compound  symmetry  system  lab value  method  remark  result
CsLaIn2Br6  R3  -  -  HSE  -  frequency of the lowest Γ-point optical mode (negative values denote imaginary frequencies) 29.24 1/cm
Sn₃Al₂Ba  P6/mmm, no. 191  -  -  r²SCAN  -  unscreened plasma energy averaged over polarisation directions 6.587 eV; intraband plasma frequency ω_p (E ∥ ab) 6.562 eV; unscreened plasma frequency along c 6.637 eV; orientation-averaged ρλ product 11.54 10⁻¹⁶ Ω m²; ρλ figure of merit for basal-plane transport 11.55 10⁻¹⁶ Ω m²; ρλ along the c-axis 11.54 10⁻¹⁶ Ω m²
SnIn₂S  I4̄2d, no. 122  (001) plane strained biaxially by +1.5%, remaining dimensions unchanged  -  GGA-PBEsol  without LO-TO splitting  highest optical phonon frequency at Γ 214 1/cm
VLiRbKTe₄  I4̄, no. 82  -  -  GGA-PBEsol  -  frequency of the lowest Γ-point optical mode (negative values denote imaginary frequencies) 14.44 1/cm
PtHfBa₂O₆  Fm3̄m, no. 225  -  -  MS0  doubtful  electron effective mass 0.44 m₀
1T-TiSe₂  P3̄m1, no. 164  -  -  r²SCAN  -  near-Fermi-level density of states (DOS, window half-width ≈ 0.4 eV) 0.307 states/eV per atom
ordered In₀.₂₅Ga₀.₇₅As₀.₅Sb₀.₅  Amm2, no. 38  -  -  GGA-PBEsol  -  volume 27.0 A^3/atom
AcNaSbH  P6̄m2, no. 187  uniaxial strain ∥ [0001]: +1%  -  r²SCAN  without LO-TO splitting  highest optical phonon frequency at Γ 822 1/cm
Pb₃O₄  Pbam, no. 55  biaxially strained by -1.5% in the (100) plane  unstrained Pb3O4 (P42/mbc): volume 18.20 Å³/atom (293 K, diffraction)  PET-OMat-S (machine-learned potential)  -  volume 17.4 A^3/atom
ordered Mg₀.₅Cd₀.₂₅Zn₀.₂₅O  P4̄m2, no. 115  at 2 gigapascals  -  PET-OMat-S (machine-learned potential)  -  lattice thermal conductivity (κ_xx + κ_yy + κ_zz)/3 at 300 K 20.55 W/m·K; 300 K lattice thermal conductivity (LTC) transverse to the c axis 25.39 W/m·K; c-axis lattice thermal conductivity at 300 K 10.88 W/m·K; isotopically pure lattice thermal conductivity κ_pure at 300 K, averaged over x, y and z 21.89 W/m·K
ordered Sr₀.₅Ca₀.₅AlSiO₄F  C2, no. 5  biaxially strained by -2.25% in the (010) plane  -  GW (G0W0 from r2SCAN)  -  calculated smallest direct gap 8.418 eV
SrCaC2O6  R-3  -  -  SCAN+rVV10  doubtful: the cell and its end members may not have kept one structure  CaCO₃–SrCO₃ mixing energy (R3̄c endmembers as reference) -4.740 meV/atom
ScHgRbF₆  P312, no. 149  -  -  WC  doubtful: it includes the strain energy of another functional's geometry  formation energy -2.84 eV atom⁻¹
InGa7Se6S2  P3m1  at 1.5 GPa  -  optB86b-vdW  -  calculated band gap 0.82 eV
BaCu4As2  Cmmm  at 5 GPa  -  r²SCAN  -  calculated band gap 0.00 eV
BiMgNa  R3̄m, no. 166  -  -  r²SCAN  -  electron effective mass 0.06 m₀
Pb₃Mg₃Se₅Te  P3m1, no. 156  using the Mg₃Cd₃Se₅Te cell parameters  -  r²SCAN  -  mean nearest-neighbour distance 2.625 Å; average of the 4 shortest interatomic distances from the Pb site 2.868 Å
Sc₂ZnSSe₃  P1, no. 1  -  -  PET-OMat-S (machine-learned potential)  -  volume 27.9 A^3/atom
LaAg3Al2  Cmmm  -  -  GGA-PBEsol  -  near-Fermi-level density of states (DOS, window half-width ≈ 0.2 eV) 0.442 states/eV per atom; unscreened plasma energy averaged over polarisation directions 5.042 eV; orientation-averaged ρλ product 13.36 10⁻¹⁶ Ω m²
Ag₇Ir  Fm3̄m, no. 225  biaxially strained by +3% in the (001) plane  -  HSE  -  frequency of the lowest Γ-point optical mode (negative values denote imaginary frequencies) 56.60 1/cm
YBC  P6̄m2, no. 187  -  -  r²SCAN  -  volume 10.6 A^3/atom
h-BN  P63/mmc  +2.4% uniaxial strain along [1-100]  unstrained BN (hexagonal, P63/mmc): band gap 6.4 eV (approximate)  GW (G0W0 from HSE06)  -  calculated band gap 6.22 eV
Ga₂Ni₄TiY  P6̄m2, no. 187  -  -  SevenNet-l3i5 (machine-learned potential)  without LO-TO splitting  highest optical phonon frequency at Γ 238 1/cm
Cs2Na2HgAs2  R-3m  -  -  DFT-LDA  -  volume 33.8 A^3/atom